PBEsol gives ScGa$_{2}$AlO$_{6}$ in R3, rhombohedral (under biaxial strain of -2% in the (0001) plane) an average volume per atom of 9.6 Å³ per atom. PBE gives TiHfC2 in R3m a crystallographic density D$_{x}$ of 7.069 g/cm³, an average nearest-neighbor distance of 2.078 Å, a unit-cell edge length a of 3.472 Å, a length of lattice vector c of 16.91 Å and a ⟨d⟩ from the Hf site to its 4 NNs of 2.164 Å. In the lab, NaMgAs (P4/nmm) shows a = 4.422, c = 7.138 Å (diffraction). r2SCAN gives NaMgAs in P4/nmm a crystallographic density D$_{x}$ of 2.957 g/cm³, an average nearest-neighbor distance of 2.774 Å, a unit-cell edge length a of 4.395 Å, a length of lattice vector c of 7.107 Å and a ⟨d⟩ from the As site to its 9 NNs of 2.982 Å. PBEsol gives Cd$_{2}$AsCl in R3m, rhombohedral (under biaxial strain of -2.4% in the (0001) plane) a calculated energy gap of 0.00 eV. LDA gives WMoCo$_{6}$ in P$\bar{6}$m2, hexagonal (+1% biaxial strain in (0001), no Poisson relaxation) a net magnetization of 0.12 Bohr magnetons per atom. SevenNet-l3i5 (machine-learned potential) predicts that PdNi in Imma has an average volume per atom of 13.4 Å³ per atom. r2SCAN predicts that In$_{4}$C$_{3}$ in R$\bar{3}$m, rhombohedral (remark: doubtful: it includes the strain energy of another functional's geometry) has a formation enthalpy of 0.84 eV per atom. PBEsol predicts that Tl2Ga2SbBi3 in Pm (-3.6% biaxial strain in the (001) plane, other dimensions held) has an average DOS within approximately ±0.2 eV of the Fermi level of 0.445 states/eV per atom and an average in-plane stress (σ$_{xx}$ + σ$_{yy}$)/2 (tensile > 0) of -4.508 GPa. PBEsol gives Ta$_{3}$TiC$_{4}$ in Cmmm, orthorhombic a formation enthalpy of -0.77 eV per atom. PBE0@PBE predicts that Na$_{6}$Cl$_{5}$Br in Cmmm, orthorhombic has a calculated minimum vertical band gap of 6.810 eV. PBEsol predicts that Ru$_{2}$NiGe$_{2}$Si in P3m1, trigonal (at a pressure of 6 GPa) has a unit-cell edge length a of 4.133 Å, a length of lattice vector c of 5.115 Å, a crystallographic density D$_{x}$ of 9.526 g/cm³, an average nearest-neighbor distance of 2.483 Å, a shortest Ge–neighbor distance in the first coordination shell of 2.464 Å and a distance from germanium to the furthest atom in its first coordination sphere of 2.982 Å. SevenNet-l3i5 (machine-learned potential) predicts that LiScFe2O4 in P4/mmm (at 4 GPa) has an average volume per atom of 10.9 Å³ per atom.